{"compound": "gallium aluminum nitride GaAl2N3", "space_group": "P3m1, trigonal", "system": "-2% biaxial strain parallel to (0001)", "method": "DFT-PBE", "V/N [Å³/atom]": 11}
{"compound": "MgSSeZn", "space_group": "Pmm2, orthorhombic", "system": "+0.8% biaxial strain parallel to (010)", "method": "DFT-PBEsol", "V/N [Å³/atom]": 23}
{"compound": "Pd-Ag-Sn compound Pd2AgSn", "space_group": "P-6m2, hexagonal", "method": "DFT-PBE", "V/N [Å³/atom]": 20}
{"compound": "BrCs4I3", "space_group": "Im-3m, cubic", "method": "DFT-PBE", "V/N [Å³/atom]": 46}
{"compound": "rutile tin dioxide", "space_group": "P42/mnm, tetragonal", "system": "-1% biaxial strain parallel to (001)", "method": "DFT-PBEsol", "V/N [Å³/atom]": 12, "expt.": "unstrained SnO2 (P42/mnm): volume 11.97 Å³/atom (diffraction)"}
{"compound": "TiMo3", "space_group": "P2/m", "method": "EAM (force field)", "V/N [Å³/atom]": 16}
{"compound": "δ′-niobium nitride", "space_group": "P63/mmc, hexagonal", "method": "PET-MAD-S 1.6 (machine-learned potential)", "V/N [Å³/atom]": 11, "expt.": "volume 10.55 Å³/atom (diffraction)"}
{"compound": "yttrium gallium nitride YGaN2", "space_group": "P-4m2, tetragonal", "system": "-1% biaxial strain parallel to (001)", "method": "DFT-PBEsol", "V/N [Å³/atom]": 14}
{"compound": "ferroselite (iron diselenide)", "system": "pressurized to 6 GPa", "method": "DFT-PBEsol", "V/N [Å³/atom]": 15, "expt.": "FeSe2 (Pnnm) at ambient pressure: volume 16.48 Å³/atom (50 K, diffraction)"}
{"compound": "Li-Ag-Sn compound Li2AgSn", "space_group": "F-43m, cubic", "method": "DFT (LDA)", "V/N [Å³/atom]": 16, "expt.": "volume 17.58 Å³/atom (diffraction)"}
{"compound": "hcp sodium", "method": "DFT-r2SCAN", "V/N [Å³/atom]": 38, "expt.": "volume 37.81 Å³/atom (5 K, diffraction)"}
{"compound": "diniobium carbide (Nb2C)", "space_group": "P-3m1, trigonal", "method": "DFT-PBEsol", "V/N [Å³/atom]": 14}
{"compound": "fluorite-type Ga2Pt", "system": "pressurized to 6 GPa", "method": "DFT-PBE", "V/N [Å³/atom]": 17, "expt.": "Ga2Pt (Fm-3m) at ambient pressure: volume 17.21 Å³/atom (diffraction)"}
{"compound": "rock salt hafnium carbide", "space_group": "Fm-3m, cubic", "system": "-1% biaxial strain parallel to (110)", "method": "DFT-PBEsol", "V/N [Å³/atom]": 12}
{"compound": "Ta-W compound TaW2", "space_group": "I4/mmm, tetragonal", "method": "DFT-PBEsol", "V/N [Å³/atom]": 16}
{"compound": "hexagonal diamond silicon", "system": "-1.5% biaxial strain parallel to (10-10)", "method": "modified Tersoff (force field)", "V/N [Å³/atom]": 20, "expt.": "unstrained Si (Fd-3m): volume 20.02 Å³/atom (298 K, diffraction)"}
{"compound": "Sr", "space_group": "Fm-3m", "method": "SevenNet-0 (machine-learned potential)", "V/N [Å³/atom]": 55, "expt.": "volume 56.32 Å³/atom (diffraction)"}
{"compound": "C15 Mo2Zr", "space_group": "Fd-3m, cubic", "method": "PBE+rVV10L", "V/N [Å³/atom]": 18, "expt.": "volume 18.15 Å³/atom (diffraction)"}
{"compound": "indium gallium nitride In2GaN3", "space_group": "P-3m1, trigonal", "method": "MACE-MPA-0 (machine-learned potential)", "V/N [Å³/atom]": 12}
{"compound": "cubic indium phosphide", "space_group": "F-43m, cubic", "system": "-0.5% biaxial strain parallel to (001)", "method": "GFN1-xTB (tight binding)", "V/N [Å³/atom]": 27, "expt.": "unstrained InP (F-43m): volume 25.41 Å³/atom (diffraction)"}
{"compound": "Ti-W-Mo-Ni compound TiWMoNi", "space_group": "F-43m, cubic", "method": "DFT-PBE", "V/N [Å³/atom]": 15}
{"compound": "rubidium chloride (RbCl)", "space_group": "R-3m, rhombohedral", "method": "DFT-PBE", "V/N [Å³/atom]": 32, "expt.": "RbCl (Fm-3m): volume 35.60 Å³/atom (diffraction)"}
{"compound": "hexagonal molybdenum phosphide", "system": "pressurized to 6 GPa", "method": "vdW-DF-C09", "V/N [Å³/atom]": 14, "expt.": "MoP (P-6m2) at ambient pressure: volume 14.35 Å³/atom (diffraction)"}
{"compound": "KLi2Sb", "space_group": "Fm-3m", "method": "DFT-PBEsol", "V/N [Å³/atom]": 23}
{"compound": "strontium hexaboride (SrB6)", "space_group": "Pm-3m, cubic", "method": "DFT-PBEsol", "V/N [Å³/atom]": 10}
{"compound": "L12 Pd3Ti", "space_group": "Pm-3m, cubic", "method": "rSCAN", "V/N [Å³/atom]": 15, "expt.": "volume 13.94 Å³/atom (diffraction)"}
{"compound": "ScInN2", "space_group": "R3m", "system": "+0.75% uniaxial strain along [11-20]", "method": "DFT-PBE", "V/N [Å³/atom]": 15}
{"compound": "calcium magnesium arsenide CaMg2As2", "space_group": "P-3m1, trigonal", "system": "-0.75% biaxial strain parallel to (0001)", "method": "PET-MAD-S 1.6 (machine-learned potential)", "V/N [Å³/atom]": 23, "expt.": "unstrained CaMg2As2 (P-3m1): volume 23.26 Å³/atom (diffraction)"}
{"compound": "copper (Cu)", "space_group": "Fm-3m, cubic", "system": "pressurized to 4.5 GPa", "method": "PET-OMat-S (machine-learned potential)", "V/N [Å³/atom]": 11, "expt.": "Cu (Fm-3m) at ambient pressure: volume 11.50 Å³/atom (diffraction)"}
{"compound": "C2SiW", "space_group": "P-4m2, tetragonal", "method": "SevenNet-0 (machine-learned potential)", "V/N [Å³/atom]": 12}
{"compound": "B32 GaLi", "system": "-1% biaxial strain parallel to (001)", "method": "DFT-PBE", "V/N [Å³/atom]": 15, "expt.": "unstrained GaLi (Fd-3m): volume 14.54 Å³/atom (diffraction)"}
{"compound": "YScP2O8", "space_group": "I-4m2", "method": "DFT-PBEsol", "V/N [Å³/atom]": 11}